With MACE-MPA-0 (machine-learned potential), we obtain for Al1 C1 Ni3 (Pm-3m) an atomic volume of 10.7 Å³/atom. Calculations on gamma-CuI (F-43m) (-2.25% biaxial strain in the (111) plane) with r2SCAN meta-GGA yield an atomic volume of 27.0 Å³/atom. When unstrained CuI (F-43m) is measured, the volume is 29.08 Å³/atom (diffraction). With DFT (PBE), we obtain for As1 Ga1 In1 N1 (R3m) an atomic volume of 19.7 Å³/atom. Calculations on beta-quartz GeO2 (P6_222) with DFT-LDA yield an atomic volume of 15.6 Å³/atom. Experimentally, GeO2 (P42/mnm) has a volume of 9.23 Å³/atom (diffraction). Calculations on B1 F4 In1 S1 (F-43m) with DFT-LDA yield an atomic volume of 11.7 Å³/atom. With SevenNet-l3i5 (machine-learned potential), we obtain for hexagonal InN (+1% biaxial strain parallel to (0001)) an atomic volume of 16.3 Å³/atom. Experiment gives unstrained InN (P63mc) a volume of 15.39 Å³/atom (diffraction). With SevenNet-l3i5 (machine-learned potential), we obtain for KB3C5 (Amm2) an atomic volume of 14.1 Å³/atom. With PET-OMAD-S (machine-learned potential), we obtain for Al1 In1 N3 Sc1 (P-3m1) (P-3m1 site ordering, fraction of unlike pairs = 33%) an atomic volume of 10.7 Å³/atom. With PET-MAD-S 1.6+D3(BJ) (machine-learned potential), we obtain for Al1 Ga2 In3 P6 (Cm) (uniaxial strain ∥ [100]: -1%) an atomic volume of 22.5 Å³/atom. With DFT (PBEsol), we obtain for O6 V2 Zn1 (C2) (at 5 gigapascals) an atomic volume of 10.4 Å³/atom. Experimentally, O6 V2 Zn1 (C2) at ambient pressure has a volume of 11.07 Å³/atom (diffraction). With SevenNet-0 (machine-learned potential), we obtain for monoclinic ZrO2 an atomic volume of 12.2 Å³/atom. Experimentally, it has a volume of 11.72 Å³/atom (diffraction). With MACE-MPA-0 (machine-learned potential), we obtain for Al3 Cu2 (P-3m1) an atomic volume of 14.8 Å³/atom. With DFT (PBEsol), we obtain for 6H-SiC (P63mc) (started as P63mc) an atomic volume of 10.4 Å³/atom. Measurements on it find a volume of 10.36 Å³/atom (6-layer polytype, diffraction). Calculations on Ba2 Ca2 Fe3 Hg1 O8 (P4/mmm) with DFT (PBEsol) yield an atomic volume of 14.3 Å³/atom. With DFT (PBEsol), we obtain for Ag3 Au1 (Pmmn) (uniaxial strain ∥ [010]: -2.4%) an atomic volume of 16.6 Å³/atom. With PET-OMat-S (machine-learned potential), we obtain for C1 N1 Zr3 (R-3) (-2% biaxial strain parallel to (0001)) an atomic volume of 14.6 Å³/atom.